Computed values

* Pd [Fm-3m]: GFN1-xTB (tight binding) cell volume per atom 15.8 A^3/atom [experiment: volume = 14.75 Å³/atom (diffraction)]
* Bi2NbO6 [#61], at a pressure of 10 GPa: DFT-PBEsol cell volume per atom 12.0 A^3/atom [experiment: Bi2NbO6 (Pbca) at ambient pressure: volume = 13.63 Å³/atom (295 K, diffraction)]
* ordered Na0.5Li0.5Se [#194]: DFT-PBEsol cell volume per atom 21.5 A^3/atom
* ordered Sn0.1Ge0.9 [#44]: DFT (LDA) cell volume per atom 23.7 A^3/atom
* zinc-blende Sn0.5Ge0.5: PW91 cell volume per atom 29.8 A^3/atom
* Ga2PSb [F-43m]: PET-MAD-S 1.6 (machine-learned potential) cell volume per atom 24.5 A^3/atom
* ordered Ba0.5Sr0.5O [#123], at a pressure of 12 GPa: PET-OMAD-S (machine-learned potential) cell volume per atom 16.9 A^3/atom
* HgMg2S2Se [#8]: DFT-PBE cell volume per atom 25.5 A^3/atom
* ordered Ta0.4Nb0.6C [#166]: PET-OMAD-S (machine-learned potential) cell volume per atom 11.0 A^3/atom
* ordered Cd0.5Hg0.5Te [#115]: rSCAN cell volume per atom 35.4 A^3/atom
* Br6Cs2PbSn [#123], +2.4% (110) biaxial strain: DFT-PBE cell volume per atom 43.4 A^3/atom
* Nb3Rh [#223], -0.8% (001) biaxial strain: DFT-PBEsol cell volume per atom 16.4 A^3/atom [experiment: unstrained Nb3Rh (Pm-3n): volume = 16.73 Å³/atom (diffraction)]
* WTe2 (tungsten telluride) [#160]: optB88-vdW cell volume per atom 27.4 A^3/atom
* GaHgTe2 [#166]: PET-OMat-S (machine-learned potential) cell volume per atom 27.6 A^3/atom
* CoFeNi2 [#216]: SevenNet-l3i5 (machine-learned potential) cell volume per atom 11.0 A^3/atom
* NbS5Ta [#11]: MACE-MPA-0 (machine-learned potential) (remark: doubtful: it relaxed to a cell whose proportions differ from the given one's by over 8%) cell volume per atom 31.0 A^3/atom
* Ga4ScAlN6 [Cm], -3.6% uniaxial strain along [001]: r2SCAN+D3(BJ)-ATM cell volume per atom 11.4 A^3/atom
* ordered Ga0.5Al0.5As0.5P0.5 [#6], -4.5% uniaxial deformation along [010]: PET-MAD-S 1.6 (machine-learned potential) cell volume per atom 21.1 A^3/atom
* PbFCl-type lanthanum oxide iodide [#129]: PW91 cell volume per atom 29.7 A^3/atom [experiment: volume = 26.12 Å³/atom (diffraction)]
* B2BaO6Zr [#148]: DFT-PBEsol cell volume per atom 13.0 A^3/atom [experiment: B2BaO6Zr (R3c): volume = 13.07 Å³/atom (diffraction)]
* Ce2SrPbO6 [R3], -1% biaxial strain in the (11-20) plane: MACE-MPA-0 (machine-learned potential) cell volume per atom 16.5 A^3/atom
* MoRuSi [#216]: MACE-MPA-0 (machine-learned potential) cell volume per atom 16.6 A^3/atom
* YCl3 (yttrium(III) chloride) [#176]: DFT-PBEsol cell volume per atom 23.0 A^3/atom [experiment: YCl3 (C2/m): volume = 31.05 Å³/atom (diffraction)]
* ordered PbZr0.5Hf0.5O3 [#123], at a pressure of 3 GPa: DFT-PBE cell volume per atom 14.2 A^3/atom